First-principles data

When MgSc₁₄Hf (space group P4/mmm, #123) is calculated with r2SCAN meta-GGA, the lattice constant a is 6.521 Å and the lattice constant c is 9.290 Å.
When GeSi13C2 (space group Cm) is calculated with r2SCAN meta-GGA, the lattice constant a is 12.78 Å, the lattice constant b is 7.313 Å and the lattice constant c is 6.384 Å.
When Y₅Au₂Sb (space group I4/mcm, #140) is calculated with r2SCAN meta-GGA, the lattice constant a is 8.082 Å and the lattice constant c is 13.03 Å.
We ran r2SCAN meta-GGA on LaInO (space group P4/nmm, #129) and found that its lattice constant a is 4.093 Å and its lattice constant c is 8.572 Å.
We ran r2SCAN meta-GGA on a Br(S) center in Pt₂AgS₄ (space group I4₁/amd, #141) (1 in 16) and found that its lattice constant a is 7.262 Å, its lattice constant c is 10.44 Å, its mean distance from the doped site to its 4 nearest neighbours is 2.817 Å and its change in volume per atom is 1.554 %.
When an Au(Al) center in α-Ti₃AlC₂ (12.5% Au) is calculated with r2SCAN meta-GGA, the lattice constant a is 3.067 Å, the lattice constant c is 18.68 Å, the mean distance from the doped site to its 12 nearest neighbours is 2.988 Å and the change in volume per atom is 0.076 %.
When PtCu₃ (space group R-3m, #166) is calculated with r2SCAN meta-GGA, the lattice constant a is 2.659 Å and the lattice constant c is 49.85 Å.
When a 2D form of Ti₂TeSe₆ is calculated with r2SCAN meta-GGA, the lattice constant a is 3.695 Å, the lattice constant b is 19.52 Å and the height between the outermost atoms is 3.137 Å.
We ran r2SCAN meta-GGA on Au₄CuGa₂ (space group Pbam, #55) and found that its lattice constant a is 6.099 Å, its lattice constant b is 12.06 Å, its lattice constant c is 3.167 Å, its density is 14.13 g/cm³, its mean distance to the nearest neighbour is 2.587 Å and its shortest distance between two atoms is 2.544 Å.
When an In(Sc) center (site 3 of 3) in Sc₅S₆ (space group C2/m, #12) (1 in 15) is calculated with r2SCAN meta-GGA, the lattice constant a is 6.407 Å, the lattice constant b is 11.06 Å, the lattice constant c is 6.448 Å, the mean distance from the doped site to its 6 nearest neighbours is 2.712 Å and the change in volume per atom is 2.936 %.
We ran DFT (PBEsol) on CoTi₂Se₄ (space group C2/m, #12) and found that its lattice constant a is 12.90 Å, its lattice constant b is 3.493 Å, its lattice constant c is 6.000 Å, its density is 6.484 g/cm³, its mean distance to the nearest neighbour is 2.438 Å and its β of the conventional cell is 116.9 °.
When an Ag(Li) center in Li₂O (space group Fm-3m, #225) (1 in 32) is calculated with DFT (PBEsol), the lattice constant a is 4.643 Å, the mean distance from the doped site to its 4 nearest neighbours is 2.236 Å and the change in volume per atom is 3.797 %.
When a film, in (11-20) orientation, of PdAgSn₂ (about 10 Å thick) is calculated with DFT (PBEsol), the lattice constant a is 5.589 Å, the lattice constant b is 7.215 Å, the mean distance to the nearest neighbour is 2.703 Å and the height between the outermost atoms is 8.322 Å.
When a P(Si) center (site 8 of 13) in GeSi₁₃ (space group Cm, #8) (7.69% P) is calculated with r2SCAN meta-GGA, the lattice constant a is 16.66 Å, the lattice constant b is 3.856 Å, the lattice constant c is 9.370 Å, the mean distance from the doped site to its 4 nearest neighbours is 2.319 Å and the change in volume per atom is -1.797 %.
We ran r2SCAN meta-GGA on an Au(Cu) center (site 2 of 3) in Ca₂MgCu₄Ga₃ (space group C222, #21) (1 in 12) and found that its lattice constant a is 5.919 Å, its lattice constant b is 5.920 Å, its lattice constant c is 10.44 Å, its mean distance from the doped site to its 4 nearest neighbours is 2.562 Å and its change in volume per atom is 1.233 %.
When a Mo(Rh) center (12-fold site) in Rh₂Al₅ (space group P6₃/mmc, #194) (1 in 8) is calculated with r2SCAN meta-GGA, the lattice constant a is 7.901 Å, the lattice constant c is 7.918 Å, the mean distance from the doped site to its 12 nearest neighbours is 2.713 Å and the change in volume per atom is 1.229 %.
When a Sn(Si) center (site 3 of 3) in ordered PdGe₀.₂₅Si₀.₇₅ (space group Pm, #6) (1 in 12) is calculated with r2SCAN meta-GGA, the lattice constant a is 5.719 Å, the lattice constant b is 3.470 Å, the lattice constant c is 6.210 Å, the mean distance from the doped site to its 8 nearest neighbours is 2.741 Å and the change in volume per atom is 1.964 %.
We ran r2SCAN meta-GGA on D019 Mg₃Y and found that its lattice constant a is 6.697 Å and its lattice constant c is 5.161 Å.
We ran r2SCAN+rVV10 on Bi substituting for Te (site 1 of 3) in Mo2V2S5Te3 (space group P3m1) (1 in 9) and found that its lattice constant a is 3.303 Å, its lattice constant c is 26.03 Å, its mean distance from the doped site to its 3 nearest neighbours is 2.900 Å and its change in volume per atom is -0.209 %.
When a (001) film of PdAu2Cu2Zn2 (about 12 Å thick (on the ordered crystal's own axes)) is calculated with DFT (PBEsol), the lattice constant a is 3.700 Å, the lattice constant b is 8.520 Å, the mean distance to the nearest neighbour is 2.625 Å and the height between the outermost atoms is 11.35 Å.
When a P(S) center (site 4 of 5) in ordered GaTe₀.₃₇₅S₀.₆₂₅ (space group P1, #1) (1 in 10) is calculated with rVV10, the lattice constant a is 3.848 Å, the lattice constant b is 6.649 Å, the lattice constant c is 16.54 Å, the mean distance from the doped site to its 3 nearest neighbours is 2.385 Å and the change in volume per atom is -1.053 %.
When SrCuMnTe₃ (space group P2₁/m, #11) is calculated with r2SCAN meta-GGA, the lattice constant a is 8.812 Å, the lattice constant b is 4.195 Å, the lattice constant c is 9.400 Å, the density is 5.803 g/cm³, the mean distance to the nearest neighbour is 2.810 Å and the β of the conventional cell is 104.1 °.
We ran r2SCAN meta-GGA on Ge substituting for Al in NiAs-type AlP (space group P63/mmc) (1 in 36) and found that its lattice constant a is 3.594 Å, its lattice constant c is 5.737 Å, its mean distance from the doped site to its 6 nearest neighbours is 2.547 Å and its change in volume per atom is 0.331 %.
When Ti3Ta2Ge3 (space group P63/mcm) is calculated with r2SCAN meta-GGA, the lattice constant a is 7.619 Å and the lattice constant c is 5.305 Å.
We ran r2SCAN meta-GGA on a Pd(In) center in hexagonal InGaO₃ (space group P6₃/mmc, #194) (1 in 8) and found that its lattice constant a is 3.318 Å, its lattice constant c is 12.04 Å, its mean distance from the doped site to its 6 nearest neighbours is 2.140 Å and its change in volume per atom is -0.629 %.
As measured, ScSi (Cmcm) has a = 3.988, b = 9.882, c = 3.659 Å (powder, experimental cell quoted from ICSD 42946, on the paper's own axes). When CrB-type ScSi is calculated with r2SCAN meta-GGA, the lattice constant a is 3.993 Å, the lattice constant b is 9.892 Å and the lattice constant c is 3.663 Å.
We ran r2SCAN meta-GGA on an In(Sn) center in SrAg₂SnS₃Se (space group P1, #1) (1 in 4) and found that its lattice constant a is 6.328 Å, its lattice constant b is 6.345 Å, its lattice constant c is 6.367 Å, its mean distance from the doped site to its 4 nearest neighbours is 2.492 Å and its change in volume per atom is -1.442 %.
When LaIrGe₂Si (space group I4mm, #107) is calculated with r2SCAN meta-GGA, the lattice constant a is 4.413 Å and the lattice constant c is 9.938 Å.
We ran r2SCAN meta-GGA on a Zr(Mo) center (6-fold site) in Mo₅Si₃ (space group C2/c, #15) (1 in 20) and found that its lattice constant a is 10.86 Å, its lattice constant b is 9.671 Å, its lattice constant c is 4.926 Å, its mean distance from the doped site to its 6 nearest neighbours is 2.613 Å and its change in volume per atom is 1.305 %.
When a Cs(Rb) center in Rb₂KCoH₆ (space group Fm-3m, #225) (1 in 8) is calculated with r2SCAN meta-GGA, the lattice constant a is 8.400 Å, the mean distance from the doped site to its 12 nearest neighbours is 3.063 Å and the change in volume per atom is 1.454 %.
When a La(Ti) center in LT-TiPtGe (1 in 8) is calculated with r2SCAN meta-GGA, the lattice constant a is 6.044 Å, the mean distance from the doped site to its 4 nearest neighbours is 2.778 Å and the change in volume per atom is 4.830 %.
We ran DFT (PBEsol) on Si substituting for Ge in Mn3Cu4Ge2 (space group P-62m) (1 in 6) and found that its lattice constant a is 6.881 Å, its lattice constant c is 2.702 Å, its mean distance from the doped site to its 11 nearest neighbours is 2.528 Å and its change in volume per atom is -1.012 %.